DFT results

Crystal  Space group  Case  Theory  Remark  Result  measured
tetragonal ZrV2Ru3  P4/mmm  -  PET-MAD-S 1.6 (machine-learned potential)  -  softest optical mode frequency at q = 0 (negative if unstable) 68.28 cm-1  -
orthorhombic Ga3BP3Sb  Amm2  lattice fixed to that of Al3BP3Sb  HSE06  without LO-TO splitting  highest optical phonon frequency at Γ 616 cm-1  -
Rb2CaCl4  I4/mmm  -  PET-MAD-S 1.6 (machine-learned potential)  -  elastic constant C44 6.91 GPa; Poisson's ratio from the Hill-averaged bulk and shear moduli 0.284; aggregate compressional wave velocity VP 3.679 km s⁻¹; aggregate shear-wave velocity VS 2.021 km s⁻¹; elastic Debye temperature θD 208.1 K  -
HP-Bi2O3  P31c  -0.8% biaxial strain in the (0001) plane  r²SCAN+D4  -  theoretical minimum vertical band gap 2.103 eV  unstrained Bi2O3 (β, tetragonal, P-421c): band gap = 2.58 eV
rhombohedral AuVS2  R-3m  -  SevenNet-l3i5 (machine-learned potential)  -  mean atomic volume 17.6 A^3/atom  AuVS2 (P63/mmc): volume = 16.49 Å³/atom (diffraction)
orthorhombic ordered Ga0.8Al0.2P0.8Sb0.2  Imm2  -  LDA  doubtful: it includes the strain energy of another functional's geometry  formation energy -0.36 eV per atom  -
CaCuTeF  P4/nmm  +1.5% biaxial strain in the (001) plane  HSE06  -  a 4.146 Å; c-axis lattice parameter 9.025 Å; density 5.357 g/cm3; average distance from each atom to its closest neighbor 2.535 Å; d_min(Te–first shell) 2.668 Å; maximum distance from Te to its first-shell neighbors 2.668 Å  -
Hg3CdSe2Te2  Pmm2  on the lattice of Hg3ZnSe2Te2  LDA  -  theoretical Eg 0.00 eV  -
Ru2Rh4In5Ga  I4mm  +1% uniaxial strain along [110]  PBEsol  without LO-TO splitting  highest optical phonon frequency at Γ 233 cm-1  -
orthorhombic ordered Ag2ZnIn0.5Ga0.5  Cmmm  uniaxial strain ε = +1.5% along [001]  HSE06  -  softest optical mode frequency at q = 0 (negative if unstable) 36.60 cm-1  -
cubic ZnO2  -  (110) plane strained biaxially by -0.5%  PBEsol  -  theoretical minimum vertical band gap 2.364 eV  -
rhombohedral Pb4CdSTe4  R-3m  uniaxial strain ε = +2% along [1-100]  optB86b-vdW  -  theoretical Eg 0.52 eV  -
Hf2Nb2CN2  Imm2  -  r2SCAN  -  formation energy -1.19 eV per atom  -
ZnGeO3  Amm2  +2% uniaxial strain along [010]  SevenNet-l3i5 (machine-learned potential)  -  energy relative to the unstrained structure 3.392 meV atom⁻¹; uniaxial stress (tension positive) 3.697 GPa  -
Ta5Sn  Cmmm  -  PBEsol  -  formation energy -0.04 eV per atom  -
Nb2Zr4B3C  C2  -  PBEsol  -  density of states within about 0.2 eV of the Fermi energy 0.692 states/eV per atom; VRH shear modulus G 58.75 GPa; VRH Young's modulus 156.9 GPa; Poisson's ratio from the Hill-averaged bulk and shear moduli 0.336; aggregate compressional wave velocity VP 6.061 km s⁻¹; aggregate shear-wave velocity VS 3.015 km s⁻¹  -
tetragonal ordered TiTa2.5Nb0.5  I4/mmm  -  PBEsol  -  a 6.528 Å; c-axis lattice parameter 6.491 Å; density 13.13 g/cm3; average distance from each atom to its closest neighbor 2.821 Å  -
tetragonal Pt2CuGa  P4/mmm  -  r2SCAN  -  basal-plane ρλ 23.81 10⁻¹⁶ Ω m²; ρ0λ along c 16.30 10⁻¹⁶ Ω m²  -
monoclinic Sr2SiF8  C2/m  -  SevenNet-0 (machine-learned potential)  -  formation energy -3.57 eV per atom  -
orthorhombic LaYIn2O6  Pmn2_1  -  HSE06  -  average electron effective mass 0.40 m0  -
tetragonal NiInCu2  I-4m2  -  HSE06  -  theoretical Eg 0.00 eV  -
Li3SbSe3S  Cm  -  PBEsol  -  total (electronic + ionic) dielectric constant 8.2  -
rhombohedral ScSiSe3  R-3  -  HSE06+D3(BJ)  -  elastic constant C33 46.70 GPa; elastic constant C44 14.52 GPa; Poisson's ratio from the Hill-averaged bulk and shear moduli 0.231  -
BeZnSeTe  R3m  +1.5% uniaxial strain along [1-100]  LDA  -  theoretical Eg 1.19 eV  -
rhombohedral GeTe  R-3m  -  LDA  without LO-TO splitting  highest optical phonon frequency at Γ 200 cm-1  GeTe (rhombohedral, R3m): highest zone-centre phonon = 140 cm⁻¹ (A1 mode, Raman)
orthorhombic ordered LaAl0.5Ga0.5  Amm2  -  HSE06  -  softest optical mode frequency at q = 0 (negative if unstable) 73.64 cm-1  -
tetragonal AuPN2  I-42d  -  PBEsol  -  softest optical mode frequency at q = 0 (negative if unstable) 50.27 cm-1  -
MgBiO3  R-3  +2% biaxial strain in the (10-10) plane  MACE-MPA-0 (machine-learned potential)  -  softest optical mode frequency at q = 0 (negative if unstable) 87.61 cm-1  -
CsCl-type H4NF  -  strained +3% in shear between [110] and [001]  HSE06  -  theoretical Eg 8.57 eV  -
LiBeAs  P63mc  -  PBEsol  -  softest optical mode frequency at q = 0 (negative if unstable) 138.5 cm-1  -
orthorhombic SrTiSi2O7  Cmcm  -  r2SCAN  -  softest optical mode frequency at q = 0 (negative if unstable) 72.92 cm-1; mean high-frequency relative permittivity 3.081; n∞ (orientational average) 1.755  -
cubic TiIrCoAl  F-43m  -  r²SCAN+rVV10  -  formation energy -0.89 eV per atom  -